Calculated properties

- LaFI2 [P63/mmc]: r2SCAN+D3(BJ) CBM effective mass 1.36 m_0
- GaFe2B2 [Cmmm]: PBEsol B0 224 GPa
- Al3In2P2Sb3 [R3m], using the In2Al3As2Sb3 cell parameters: PET-OMat-S (machine-learned potential) lowest optical phonon frequency at Γ (imaginary shown as negative) 33.23 1/cm
- B5N2P2As [I-4m2]: PET-OMat-S (machine-learned potential) elastic modulus C44 175.4 GPa, ν_VRH 0.173, empirically estimated Vickers hardness 24.15 GPa, longitudinal sound speed in the polycrystalline material 10.41 km/s, aggregate shear-wave velocity VS 6.545 km/s, Debye temperature derived from elastic moduli 1005 K
- Al4Sb3As [R-3m], at 4.5 GPa: r2SCAN D(E) averaged from about 0.2 eV below to about 0.2 eV above EF 0.370 states/eV per atom
- MgCdZnS3 [R3m]: PET-OMAD-S (machine-learned potential) B0 62 GPa
- LiRuF6 [R-3]: HSE06 calculated band gap 3.60 eV
- TiHfSe4 [P2/m]: rVV10 formation energy from the elements -1.17 eV/atom
- CdSrOTe [P63mc]: r2SCAN+D3(BJ)-ATM mean atomic volume 25.6 Å³ per atom
- SnZr2HfC4 [P3m1]: PET-OMAD-S (machine-learned potential) formation energy from the elements 0.03 eV/atom
- InAlSe2 [I4/mcm]: PBEsol elastic modulus C33 91.13 GPa, elastic modulus C44 23.38 GPa, maximum zone-centre vibrational frequency of the computational cell 424.2 1/cm, ν_VRH 0.221, longitudinal sound speed in the polycrystalline material 3.640 km/s, aggregate shear-wave velocity VS 2.178 km/s
- HfTiSb [I4mm]: AM05 D(E) averaged from about 0.2 eV below to about 0.2 eV above EF 1.029 states/eV per atom, avg. Fermi velocity vF 2.329 10⁵ m/s, free-carrier plasma energy averaged over all directions 3.037 eV, basal-plane Drude plasma energy ħω_p 2.619 eV, c-axis unscreened plasma energy 3.734 eV, mean ρ0 × λ over crystal directions 14.37 10⁻¹⁶ Ω m²
- ZnBeSTe [R3m], under uniaxial strain of +0.8% in the [0001] direction: DD-RSH-CAM calculated minimum direct band gap 1.853 eV
- Pt2Sn2S7Te [Cm]: r2SCAN mean atomic volume 23.3 Å³ per atom
- Al4NiAg3 [P4/mmm]: PBEsol mean atomic volume 14.9 Å³ per atom
- Al4Co2Rh [R-3m]: PBEsol lowest optical phonon frequency at Γ (imaginary shown as negative) 157.1 1/cm, 300 K lattice-scattering resistivity in the basal plane 12.42 μΩ-cm, ρph(300 K) along c 25.13 μΩ-cm, total EPC strength λ 0.307, mean free path of electrons at 300 K 8.268 nm
- AlSbSe3 [C2/m]: r2SCAN+D3(BJ) GH 9.94 GPa, Hill-averaged Young's modulus 25.82 GPa, ν_VRH 0.299
- PdAuAgSn [I-4m2]: optPBE-vdW D(E) averaged from about 0.2 eV below to about 0.2 eV above EF 0.418 states/eV per atom, avg. Fermi velocity vF 7.781 10⁵ m/s
- CuNiScLa [Amm2], using the LaYNiCu cell parameters: r2SCAN D(E) averaged from about 0.2 eV below to about 0.2 eV above EF 0.870 states/eV per atom, free-carrier plasma energy averaged over all directions 3.489 eV, mean ρ0 × λ over crystal directions 15.12 10⁻¹⁶ Ω m²
- SnGeBi2S5 [R3m]: rVV10 B0 35 GPa
- AuPt6As [Fm-3m]: HISS mean atomic volume 15.4 Å³ per atom
- Ba4SbBiO [I4mm]: TASK direction-averaged hole mass mh (harmonic mean) 0.380 m_0
- PtWZrS6 [P3m1]: r2SCAN+rVV10 density ρ 6.153 g/cc, mean nearest-neighbour (NN) spacing 2.455 angstrom, lattice parameter along the a axis 3.492 angstrom, length of lattice vector c 16.93 angstrom, mean distance d_avg of the 6 nearest atoms from the W site 2.460 angstrom
- rhombohedral perovskite lanthanum aluminate, under uniaxial strain of -0.8% in the [0001] direction: r2SCAN mean atomic volume 10.9 Å³ per atom; vs expt.: unstrained LaAlO3 (R-3c): volume = 11.05 Å³/atom (diffraction)